MoPt2S4Te2 (space group C2/m) by PET-OMat-S (machine-learned potential) (remark: without LO-TO splitting) => highest-frequency Γ mode without LO–TO splitting 320 cm-1
PtPd₂NiGe₄ (space group No. 6) by PET-OMat-S (machine-learned potential) (remark: without LO-TO splitting) => highest-frequency Γ mode without LO–TO splitting 243 cm-1
HgCdSeTe (space group No. 160) by Stillinger-Weber (force field) (remark: without LO-TO splitting) => highest-frequency Γ mode without LO–TO splitting 223 cm-1
CrRh (space group No. 221) by MACE-MPA-0 (machine-learned potential) (remark: without LO-TO splitting) => highest-frequency Γ mode without LO–TO splitting 169 cm-1
Sn4GeTe5 (space group I4/mmm) by GGA-PBEsol (remark: without LO-TO splitting) => highest-frequency Γ mode without LO–TO splitting 127 cm-1
CoPt₂Ni₉ (space group No. 123) by MACE-MPA-0 (machine-learned potential) (remark: without LO-TO splitting) => highest-frequency Γ mode without LO–TO splitting 255 cm-1
Cd₂SnZnO₄ (space group No. 44) by MACE-MPA-0 (machine-learned potential) (remark: without LO-TO splitting) => highest-frequency Γ mode without LO–TO splitting 520 cm-1
silicon (space group No. 12) by DFT-LDA (remark: without LO-TO splitting) => highest-frequency Γ mode without LO–TO splitting 541 cm-1 [measured: Si (diamond, Fd-3m): highest zone-centre phonon 519.5 cm⁻¹ (Raman)]
As₃Se₃O (space group No. 176) by SevenNet-0 (machine-learned potential) (remark: doubtful: it relaxed to a cell whose proportions differ from the given one's by over 8%; without LO-TO splitting) => highest-frequency Γ mode without LO–TO splitting 280 cm-1
In₅N₂Sb₃ (space group No. 44) by PET-OMAD-S (machine-learned potential) (remark: without LO-TO splitting) => highest-frequency Γ mode without LO–TO splitting 507 cm-1
Sn5C2Ge3 (space group R3m) by PET-OMAD-S (machine-learned potential) (remark: without LO-TO splitting) => highest-frequency Γ mode without LO–TO splitting 531 cm-1
C26H10F4S4 (space group P21/c) by HSE06+D3(BJ) (remark: without LO-TO splitting) => highest-frequency Γ mode without LO–TO splitting 3265 cm-1
Ni3Pt4Cu (space group P4/mmm) by EAM (force field) (remark: without LO-TO splitting) => highest-frequency Γ mode without LO–TO splitting 245 cm-1
LiSb₃O₄Br₂ (space group No. 38) by r2SCAN+D4 (remark: without LO-TO splitting) => highest-frequency Γ mode without LO–TO splitting 562 cm-1
Zr₂HfRh₃ (space group No. 71) by PET-OMat-S (machine-learned potential) (remark: without LO-TO splitting) => highest-frequency Γ mode without LO–TO splitting 182 cm-1
Pb4ZnSe2Te3 (space group I4mm) by GFN1-xTB (tight binding) (remark: without LO-TO splitting) => highest-frequency Γ mode without LO–TO splitting 167 cm-1
Pd₆Au₅Ag (space group No. 10) by GGA-PBEsol (remark: without LO-TO splitting) => highest-frequency Γ mode without LO–TO splitting 198 cm-1
zinc orthovanadate (space group No. 12) by GGA-PBEsol (remark: without LO-TO splitting) => highest-frequency Γ mode without LO–TO splitting 933 cm-1
Ir4Co4Si3Ge (space group Pm) by PET-OMat-S (machine-learned potential) (remark: without LO-TO splitting) => highest-frequency Γ mode without LO–TO splitting 391 cm-1
C₁₀H₁₂N₂O₈S₂ (space group No. 2), 1.5 GPa by r2SCAN+D3(BJ) (remark: without LO-TO splitting) => highest-frequency Γ mode without LO–TO splitting 3293 cm-1
Ru₇Rh₂Ni (space group No. 156) by MACE-MPA-0 (machine-learned potential) (remark: without LO-TO splitting) => highest-frequency Γ mode without LO–TO splitting 242 cm-1
Ti2Cu3 (space group Cmcm) by EAM (force field) (remark: doubtful: it relaxed to a cell whose proportions differ from the given one's by over 8%; without LO-TO splitting) => highest-frequency Γ mode without LO–TO splitting 286 cm-1
V₄MnIr₅ (space group No. 123) by MACE-MPA-0 (machine-learned potential) (remark: without LO-TO splitting) => highest-frequency Γ mode without LO–TO splitting 274 cm-1
orthopyroxene magnesium metagermanate by r2SCAN meta-GGA (remark: without LO-TO splitting) => highest-frequency Γ mode without LO–TO splitting 920 cm-1 [measured: highest zone-centre phonon 903 cm⁻¹ (powder, micro-Raman spectroscopy)]
Ag₇In (space group No. 69) by HSE06 hybrid DFT (remark: without LO-TO splitting) => highest-frequency Γ mode without LO–TO splitting 152 cm-1
cesium uranyl chloride (space group No. 12), (010) plane strained biaxially by +4.5% by GGA-PBEsol (remark: without LO-TO splitting) => highest-frequency Γ mode without LO–TO splitting 881 cm-1 [measured: unstrained Cs2UO2Cl4 (C2/m): highest zone-centre phonon 922 cm⁻¹ (infrared spectroscopy)]
Mg₆TiO₈ (space group No. 225), +2% strain applied along the [001] axis by CAM-B3LYP (remark: without LO-TO splitting) => highest-frequency Γ mode without LO–TO splitting 699 cm-1
wurtzite cadmium oxide, -1% strain applied along the [11-20] axis by PET-OMat-S (machine-learned potential) (remark: without LO-TO splitting) => highest-frequency Γ mode without LO–TO splitting 431 cm-1 [measured: unstrained CdO (rocksalt, Fm-3m): highest zone-centre phonon 262 cm⁻¹ (infrared measurements)]
Ca3GeO5 (space group P-43m) by MACE-MPA-0 (machine-learned potential) (remark: without LO-TO splitting) => highest-frequency Γ mode without LO–TO splitting 718 cm-1
gray As (space group R-3m), +2.4% biaxial strain in the (0001) plane, other dimensions held by r2SCAN+D3(BJ) (remark: without LO-TO splitting) => highest-frequency Γ mode without LO–TO splitting 248 cm-1 [measured: As (R-3m): highest zone-centre phonon 256 cm⁻¹ (at room temperature, by Raman spectroscopy, on a single crystal)]
RbKSnCl₆ (space group No. 82) by PET-OMAD-S+D3(BJ) (machine-learned potential) (remark: without LO-TO splitting) => highest-frequency Γ mode without LO–TO splitting 312 cm-1
CoMn7 (space group Fm-3m) by SevenNet-0 (machine-learned potential) (remark: not the ground state; without LO-TO splitting) => highest-frequency Γ mode without LO–TO splitting 263 cm-1